Simulation summary

SevenNet-0 (machine-learned potential) predicts that Cu2InBO4 [I-4] has a cell volume per atom of 11.1 Å³/atom. HSE06 gives orthorhombic strontium zirconium oxide [Pnma] (+1% equibiaxial strain in (100)) a cell length a of 5.784 Å, a b lattice parameter of 8.273 Å, a unit-cell edge length c of 5.837 Å, a theoretical density of 5.395 g cm⁻³, a mean distance to the closest neighbouring atom of 2.190 Å and a shortest Sr–X distance (X in the first shell) of 2.550 Å. Measurements on SrZrO3 (Pnma) find a = 5.811, b = 8.196, c = 5.791 Å (diffraction, on the paper's own axes). Measurements on unstrained SrZrO3 (Pnma) find a density of 5.48 g/cm³.